Calculated properties

At the PBE level, a neutral Ge monovacancy (site 6 of 7) in SiGe₇ in Cm, monoclinic (32 atoms/cell) shows an average outward movement of the atoms coordinating the defect site of -0.152 Å and a maximum host-atom displacement of 0.353 Å.

According to PET-OMat-S (machine-learned potential), La₂Ni₈AlGa in P6̄m2, hexagonal has an atomic volume of 15 Å³ per atom.

According to r2SCAN, a sheet of 2H-WSSe in P63mc (1 layer) (remark: doubtful) has an electron affinity (EA) of 4.2 eV.

According to r2SCAN, substitutional N on the O site (4-fold site) in lanthanum oxide in C2/m, monoclinic (-2.4% (101̄0) epitaxial strain, dopant fraction 1/24) has a calculated largest spacing between adjacent energy levels near the Fermi level of 2.623 eV and a calculated energy gap between occupied and unoccupied states of 1.046 eV. In the lab, undoped La2O3 (P-3m1) shows a band gap of 6.0 eV (approximate).

According to PBE, substitutional vanadium on the Ti site in manganese titanate-I (site fraction 1/8) has a calculated largest spacing between adjacent energy levels near the Fermi level of 0.560 eV and a calculated energy gap between occupied and unoccupied states of 0.215 eV.

According to r2SCAN, Ca2Pd3Ge in R-3m has a D(E) averaged from about 0.4 eV below to about 0.4 eV above EF of 0.338 states/eV per atom.

At the r2SCAN+D3(BJ) level, In₃Se₂S in Cm, monoclinic shows a cell parameter a of 20.63 Å, a lattice constant b of 3.973 Å, a length of lattice vector c of 8.655 Å, a density ρ of 5.190 g cm⁻³, a mean nearest-neighbour distance of 2.593 Å and a cell angle beta (conventional cell) of 105.4 degrees.

At the SevenNet-l3i5 (machine-learned potential) level, TaSiC₂ in P6₃mc, hexagonal shows an atomic volume of 12 Å³ per atom.

At the LDA level, the (110) CoNiSi₂ surface in Pmm2, orthorhombic (thickness t = 8.7 Å) shows a net magnetization of 0.0 μB per atom.

At the PBEsol level, the (100) Sr₂TiSnO₆ surface in I4/m, tetragonal (thickness t = 11.3 Å) (remark: doubtful: it includes the strain energy of another functional's geometry) shows a surface energy σ of 1.1 J m⁻².

According to rev-vdW-DF2, a neutral Nb-on-Ti antisite defect (site 2 of 2) in Ti₂TaNbC₄ in R3m, rhombohedral (32 atoms/cell) has a D(E) averaged from about 0.4 eV below to about 0.4 eV above EF of 0.311 states/eV per atom.

According to r2SCAN, a neutral F monovacancy (site 3 of 3) in MgMn₃F₈ in Immm, orthorhombic (24-atom simulation cell, with respect to the elemental phases) (remark: doubtful: it includes the strain energy of another functional's geometry) has an E_f of 6.4 eV.

At the LDA level, Pb substituting for Ge (next to 6 Co and 3 Ti) in Ti3Co3Ge2Si in P3 (1 in 6) (remark: doubtful: it includes the strain energy of another functional's geometry) shows a substitution energy E_sub of 2.2 eV.

At the PBEsol level, the (101) CoNiSi₄ surface in P4/mmm, tetragonal (thickness t = 12.3 Å) shows a mean nearest-neighbour distance of 2.285 Å, a vertical distance between the film's topmost and bottommost nuclei of 10.65 Å and a smallest interatomic separation of 2.252 Å.

At the PET-OMAD-S (machine-learned potential) level, substitutional Mg on the Li site in LiHg₃ in P6₃/mmc, hexagonal (+1.2% (0001) epitaxial strain, dopant fraction 1/6) shows a substitution energy E_sub of 0.4 eV.

At the PBEsol level, a 2D form of Bi₃SbTe₆ shows a cell parameter a of 4.307 Å, a lattice constant b of 7.473 Å and a thickness t measured between outermost atomic centres of 7.485 Å.

At the PBEsol level, the (100) surface of Na5Cl3Br2 in C2/m (9.1 Å film) shows an electron affinity (EA) of 2.0 eV.

According to PBE, Y₂LuScO₆ in R3, rhombohedral has a mean clamped-ion dielectric constant of 4.266, a n_avg (long-wavelength limit, mean over directions) of 2.065 and an optical birefringence (extraordinary minus ordinary) of -0.061.

At the HSE06 level, a neutral Ir interstitial in K4IrO4 in I4/m (36-atom cell) shows a calculated energy gap between occupied and unoccupied states of 0.870 eV, a net magnetic moment of the simulation cell (spin only) of 9 Bohr magnetons and a maximum site-projected spin moment of 1.233 Bohr magnetons.

At the r2SCAN level, the (112̄0) InGaAlAs₃ surface in P3m1, trigonal (thickness t = 4.2 Å) shows an E_vac − E_VBM of 5.6 eV.

At the MS2 level, Sr₄Nb₂TiPbO₁₂ in P4/mmm, tetragonal shows a D(E) averaged from about 0.4 eV below to about 0.4 eV above EF of 0.135 states/eV per atom.

According to HSE06@PBE, PbSiC₂ in P3m1, trigonal has a calculated Eg^dir of 0.992 eV.

At the PBE level, a neutral Zn-on-Se antisite defect in Zn₄TeSe₃ in P4̄3m, cubic (32 atoms/cell) shows a maximum host-atom displacement of 0.602 Å.

At the PBEsol level, the (001) titanium dioxide-II surface in Pbcn, orthorhombic (thickness t = 9.8 Å) shows an E_vac − E_VBM of 7.0 eV. In the lab, TiO2 (P42/mnm) shows an ionisation energy of 7.36 eV (single crystal, (001) face, photoelectron spectroscopy).

According to r2SCAN+D3(BJ), cadmium sulfide in P6₃/mmc, hexagonal (remark: doubtful: it includes the strain energy of another functional's geometry) has a formation energy from the elements of -0.7 eV/atom. When CdS (P63mc) is measured, the formation enthalpy is -34.6 kcal/mol (291 K).

According to PBE, the (001) surface of Li2MnCoAs2 in P-4m2 (18.7 Å film) (remark: doubtful) has a D(E) averaged from about 0.2 eV below to about 0.2 eV above EF of 0.564 states/eV per atom, a spin polarization ratio near the Fermi energy of -2.02 % and a maximum site-projected spin moment of 2.491 Bohr magnetons.

At the PBE level, Ga₅N₂PSb₂ in Cm, monoclinic shows a density ρ of 5.520 g cm⁻³, a mean nearest-neighbour distance of 2.188 Å, a cell parameter a of 19.71 Å, a lattice constant b of 3.733 Å, a length of lattice vector c of 5.540 Å and a cell angle beta (conventional cell) of 106.0 degrees.

At the PBEsol level, the (110) rock-salt scandium monosulfide surface (thickness t = 5.5 Å) shows a work function φ of 2.9 eV.

At the rev-vdW-DF2 level, substitutional Fe on the vanadium site in MoVS₄ in P6̄m2, hexagonal (site fraction 1/4) shows a substitution energy E_sub of 1.1 eV.

At the LDA level, a 2D form of GaNbS₂Se₂ in Pm, monoclinic (2-layer) (remark: doubtful) shows a work function φ of 5.7 eV.

According to r2SCAN, substitutional Cd on the Al site in LaYAl₂O₆ in Imm2, orthorhombic (site fraction 1/8) has a net magnetic moment of the simulation cell (spin only) of 1 Bohr magnetons and a maximum site-projected spin moment of 0.120 Bohr magnetons.

At the HSE06 level, the (100) SiSn surface in Pmma, orthorhombic (8.3 Å layer with hydrogen surface passivation) shows an electron affinity (EA) of 3.2 eV.